Computed values

Formula & Symmetry & System & Theory & Remark & Result & observed \\
\hline
LiNbS$_3$ & #161 & - & PBE & doubtful & relative permittivity ε$_r$ (electronic contribution, averaged over directions) 14.32; direction-averaged n(0) 3.785 & - \\
SnS2 & Fd-3m & - & HSE06@PBE & - & computed band-gap energy 2.02 eV & SnS2 (P-3m1): band gap = 2.1 eV (n-type) \\
Cd$_2$Zn$_8$S$_8$TeSe & #6 & under uniaxial strain of +0.75% in the [100] direction & PBEsol & - & computed band-gap energy 0.53 eV & - \\
Ga$_6$As$_5$Sb & #8 & - & PET-OMat-S (machine-learned potential) & without LO-TO splitting & highest Γ-point phonon frequency 252 cm^-1 & - \\
Sn2SiGeO8 & Cmmm & at 2 GPa & r2SCAN & - & average electron effective mass 0.26 mₑ & - \\
NiCu$_2$Al & #10 & - & WC & - & DOS within ~0.2 eV of E$_F$ 0.454 states/eV per atom; average band velocity magnitude at E$_F$ 5.334 10⁵ m/s & - \\
Sn$_5$Si$_9$ & #160 & under uniaxial strain of +1.2% in the [11-20] direction & PET-OMAD-S (machine-learned potential) & - & strain energy per atom 0.874 meV/atom; σ$_{uniaxial}$ (tensile > 0) 0.954 GPa & - \\
CsV$_2$P$_2$ & #139 & - & PBE & doubtful: it includes the strain energy of another functional's geometry & heat of formation -0.52 eV/atom & - \\
BaHfInGe$_2$ & #65 & - & PET-OMAD-S (machine-learned potential) & without LO-TO splitting & highest Γ-point phonon frequency 239 cm^-1 & - \\
RuCo3 & C2/m & on the lattice of FeCo3 & PBE & - & average nearest-neighbor distance 2.470 angstrom; Ru-site bond length averaged over the 12 nearest neighbours 2.513 angstrom & - \\
Ba$_2$ZnMoO$_6$ & #225 & - & LDA & doubtful: it includes the strain energy of another functional's geometry & heat of formation -2.71 eV/atom & - \\
Pb$_3$HfZr$_2$Se$_9$ & #156 & under an applied pressure of 4 GPa & r2SCAN & - & unit-cell edge length a 7.261 angstrom; c-axis length 9.169 angstrom; crystallographic density D$_x$ 6.716 g/cc; average nearest-neighbor distance 2.617 angstrom; shortest center-to-vertex distance in the Se coordination polyhedron 2.536 angstrom; distance from Se to its farthest first-shell neighbor 2.893 angstrom & - \\
YScInN$_3$ & #156 & - & PBEsol & - & average electron effective mass 0.47 mₑ & - \\
Hf2SSe3 & P3m1 & - & MACE-MPA-0+D3(BJ) (machine-learned potential) & - & B$_0$ 34 GPa & - \\
Al$_3$PAs$_2$ & #156 & - & HSE06 & - & computed E$_g$^dir 2.862 eV & - \\
MoSe$_2$ & - & 2D sheet, uniaxial ΔL/L$_0$ = +1.2% along the in-plane direction orthogonal to a shortest lattice vector & Stillinger-Weber (force field) & - & minimum optical phonon frequency ω$_{min}$ at the Γ point (imaginary modes negative) 166.5 cm^-1 & - \\
VWN$_2$ & #44 & under uniaxial strain of -3% in the [100] direction & r2SCAN & - & DOS within ~0.2 eV of E$_F$ 0.488 states/eV per atom; average band velocity magnitude at E$_F$ 4.263 10⁵ m/s; strain energy per atom 18.23 meV/atom; σ$_{uniaxial}$ (tensile > 0) -21.00 GPa & - \\
Pb$_2$AlTaO$_6$ & #123 & -0.5% biaxial strain parallel to (001) & PBE & without LO-TO splitting & highest Γ-point phonon frequency 692 cm^-1 & - \\
ordered Ga$_{0.75}$Al$_{0.25}$As & #25 & under uniaxial strain of +1% in the [100] direction & HSE06@PBE & - & computed E$_g$^dir 1.480 eV & Ga0.75Al0.25As (alloy, F-43m): band gap = 1.81 eV (film, 300 K, direct, reflectivity) \\
tetragonal perovskite BaTiO$_3$ & - & - & r2SCAN & - & average volume per atom 13.0 Å³ per atom & volume = 12.86 Å³/atom (diffraction) \\
Ge$_4$NH$_4$Cl & - & 2D sheet & r2SCAN & doubtful & EA 3.23 eV & - \\
wurtzite MnN & - & - & PBEsol & - & DOS within ~0.2 eV of E$_F$ 0.801 states/eV per atom; average band velocity magnitude at E$_F$ 2.766 10⁵ m/s; DOS spin polarization near E$_F$ -42.36 %; largest single-site spin moment (m$_{max}$) 1.253 μB & MnN (theta-MnN, tetragonally distorted NaCl type, I4/mmm): ordered moment = 3.3 μB (for Mn, 300 K, neutron powder diffraction) \\
LaBiAl$_2$O$_6$ & #121 & - & PBE & - & average volume per atom 11.1 Å³ per atom & - \\
Sb8Te3Se9 & Pm & -0.5% uniaxial strain along [010] & PBE+D3(BJ) & - & distance from Te to its farthest first-shell neighbor 2.957 angstrom; ⟨ε$_⊥$⟩ 0.170 % & - \\
O3-NaRhO$_2$ & - & - & r2SCAN & - & average volume per atom 10.7 Å³ per atom & volume = 10.75 Å³/atom (diffraction) \\
NbMoSe$_4$ & - & 2D sheet, in-plane strain: -0.8%, biaxial & r2SCAN & - & DOS within ~0.2 eV of E$_F$ 0.616 states/eV per atom & - \\
Hf$_2$PbSiO$_8$ & #119 & - & PBE & without LO-TO splitting & highest Γ-point phonon frequency 896 cm^-1 & - \\
orthorhombic PtSi & #62 & - & SevenNet-0 (machine-learned potential) & - & B$_0$ 149 GPa & - \\
Ag$_6$TiMn$_2$F$_{18}$ & #164 & - & PBE+U & - & average volume per atom 15.3 Å³ per atom & - \\
Ga$_3$Al$_3$P$_2$N$_4$ & #8 & - & PBEsol & - & crystallographic density D$_x$ 4.211 g/cc; average nearest-neighbor distance 1.997 angstrom; unit-cell edge length a 5.814 angstrom; unit-cell parameter b 10.17 angstrom; c-axis length 5.445 angstrom; angle β between the conventional lattice vectors a and c 90.23 deg & - \\
Sc$_2$YN$_3$ & #164 & in the Sc$_2$InN$_3$ lattice & PBEsol & - & DOS within ~0.4 eV of E$_F$ 0.043 states/eV per atom & - \\
LiBiSe$_2$ & #99 & - & PBE & doubtful: it includes the strain energy of another functional's geometry & heat of formation -0.65 eV/atom & - \\